Computed values

Task: estimate the GGA-PBEsol result for intermetallic VPt8 [I4/mmm, No. 139].
Answer: bulk elastic modulus 287 GPa

Q: What does MS-PBEl give for a (010) surface slab of intermetallic Pt5In (about 8 Å thick ({110} on the underlying cubic axes), with Rh for the outermost Pt) (remark: doubtful)?
A: The work function Φ is 4.2 eV.

Q: What does r2SCAN meta-GGA give for the (010) face of Ti2VSi2Ge [Cmmm, No. 65] (4.3 Å film)?
A: The average nearest-neighbor distance ⟨dNN⟩ is 2.558 angstrom, the z_max − z_min of the slab's atomic positions is 2.166 angstrom and the shortest interatomic distance is 2.524 angstrom.

Q: What does SG4 give for the (110) face of intermetallic Hf3TiPd2 [P4mm, No. 99] (9.1 Å film)?
A: The work function Φ is 3.8 eV.

Q: What does PBEsol+DMFT give for the (0001) face of intermetallic PtNi2Cu3 [R-3m, No. 166] (6.3 Å film)?
A: The largest long-lived d-shell local moment in the paramagnetic state is 0.702 Bohr magnetons, the largest equal-time local magnetic moment of any d shell is 1.020 Bohr magnetons and the mass enhancement factor is 2.399.

Q: What does HSE06 hybrid DFT give for a N-on-O substitution (site 1 of 8) in magnesium zinc oxide (Mg3ZnO4) [R3m, No. 160] (12.5% N)?
A: The calculated max. energy gap near EF is 3.104 eV and the calculated energy gap between occupied and unoccupied states is 0.000 eV.

Q: What does r2SCAN meta-GGA give for intermetallic Co2GaSn3 [Fmm2, No. 42]?
A: The mass density is 8.837 g/cm³, the average nearest-neighbor distance ⟨dNN⟩ is 2.653 angstrom, the a-axis length is 5.299 angstrom, the b is 8.796 angstrom, the lattice parameter c is 8.768 angstrom and the avg. distance from Sn to its 15 NNs is 3.081 angstrom.

Task: estimate the r2SCAN+rVV10 result for a Bi-on-S substitution in 2H-NbS2 (1 in 16).
Answer: a-axis length 3.321 angstrom, lattice parameter c 12.29 angstrom, average bond length at the dopant site (3 nearest neighbors) 3.009 angstrom and change in cell volume per atom 0.978 %

Task: estimate the MACE-MPA-0 (machine-learned potential) result for rubidium zinc phosphide (RbZnP) [P-6m2, No. 187].
Answer: bulk elastic modulus 36 GPa

Q: What does HSE06 hybrid DFT give for a neutral C interstitial in La3N2S [P-3m1] (24-atom cell, from the pure elements) (remark: doubtful: it includes the strain energy of another functional's geometry)?
A: The E_form is 0.9 eV.

Q: What does PET-OMat-S (machine-learned potential) give for a Pb-on-Ga substitution (next to 3 As and 1 P) in Ga2AlPAs2 [C2, No. 5] (1 in 12)?
A: The substitutional energy is 1.6 eV.

Task: estimate the HSE06 hybrid DFT result for Rb6BiAsS8 [P-43m, No. 215].
Answer: me* 0.87 m_0

Q: What does r2SCAN meta-GGA give for a Si-on-C substitution (next to 3 Hf and 3 Zr) in Hf3ZrC2N2 [R3m, No. 160] (1 in 8)?
A: The density of states within about 0.4 eV of the Fermi energy is 0.232 states/eV per atom.

Task: estimate the GGA-PBEsol result for a Ga-on-In substitution (site 3 of 3) in scandium indium aluminum nitride (ScIn3Al4N8) [P3m1, No. 156] (1 in 9).
Answer: substitutional energy -1.6 eV

Q: What does GGA-PBEsol give for the (100) face of silver tin manganese telluride (AgSnMnTe3) [P21/m, No. 11] (15.1 Å film)?
A: The surface energy per unit area is 0.4 J/m2.

Q: What does HSE06 hybrid DFT give for CuInSnTeSe3 [P1, No. 1]?
A: The mean atomic volume is 29 A^3/atom.

Task: estimate the WC result for the (10-11) face of intermetallic Mg6PtAg2 [P-3m1, No. 164] (11.0 Å film).
Answer: density of states within about 0.2 eV of the Fermi energy 0.421 states/eV per atom

Q: What does GGA-PBEsol give for Cl substituting for Se (site 3 of 3) in Cd4Se3Te [Pm] (1 in 12)?
A: The substitutional energy is 0.3 eV.

Q: What does GGA-PBEsol give for intermetallic CoAg [P-6m2, No. 187]?
A: The density of states within about 0.4 eV of the Fermi energy is 0.791 states/eV per atom, the spin polarisation in the vicinity of the Fermi level is -55.81 % and the highest spin magnetic moment among all atomic sites is 1.765 Bohr magnetons.

Task: estimate the HSE06 hybrid DFT result for the (001) face of tetragonal YNbO4 (10.9 Å film).
Answer: calculated minimum direct energy gap 5.549 eV
In the lab, bulk YNbO4 (C2/c) shows a band gap of 4.4 eV (transmittance).

Q: What does HSE06 hybrid DFT give for intermetallic FeIr2Pt [I-4m2, No. 119]?
A: The magnetic moment is 1.0 μ_B/atom.

Q: What does WC give for KTiPSe5 [P-1]?
A: The calculated max. energy gap near EF is 0.923 eV and the calculated energy gap between occupied and unoccupied states is 0.923 eV.

Task: estimate the GGA-PBEsol result for RbLi2AcBiSb [C2/m, No. 12] (remark: doubtful).
Answer: mean high-frequency relative permittivity 10.84 and long-wavelength index of refraction (isotropic average) 3.292

Task: estimate the r2SCAN+SOC result for the (110) face of hafnium zirconium carbide (Hf3Zr2C5) [I4/mmm, No. 139] (4.6 Å film).
Answer: density of states within about 0.2 eV of the Fermi energy 0.090 states/eV per atom

Task: estimate the HSE06 hybrid DFT result for the (11-20) face of intermetallic V3Cr4 [R3m, No. 160] (4.0 Å film) (remark: doubtful: it includes the strain energy of another functional's geometry).
Answer: surface energy per unit area 3.3 J/m2

Q: What does optB86b-vdW give for intermetallic Ti3Ni2Al [P4/mmm, No. 123]?
A: The density of states within about 0.4 eV of the Fermi energy is 1.105 states/eV per atom.

Q: What does r2SCAN meta-GGA give for a P-on-Se substitution in BaAg2SnS3Se [P1, No. 1] (1 in 4)?
A: The a-axis length is 6.446 angstrom, the b is 6.431 angstrom, the lattice parameter c is 6.504 angstrom, the average bond length at the dopant site (2 nearest neighbors) is 2.433 angstrom and the change in cell volume per atom is -1.670 %.

Task: estimate the r2SCAN+rVV10 result for a neutral interstitial H atom in In2SeS [Imm2, No. 44] (32-atom cell, from the pure elements).
Answer: E_form 1.6 eV

Task: estimate the HSEsol result for the (11-20) face of magnesium scandium nitride (MgSc2N) [P63/mmc, No. 194] (4.8 Å film).
Answer: calculated electronic band gap 0.0 eV

Task: estimate the r2SCAN meta-GGA result for the (100) face of CaNiCN [P4/nmm, No. 129] (8.6 Å film).
Answer: density of states within about 0.2 eV of the Fermi energy 0.422 states/eV per atom

Task: estimate the GGA-PBEsol result for the (110) surface of WMoGe2Si2 [P4/mmm] (9.2 Å film).
Answer: work function Φ 4.4 eV

Q: What does MS0 give for the (110) face of potassium manganese hydride (K2MnH6) [Fm-3m, No. 225] (8.6 Å film) (remark: doubtful: it includes the strain energy of another functional's geometry)?
A: The surface energy per unit area is 0.2 J/m2.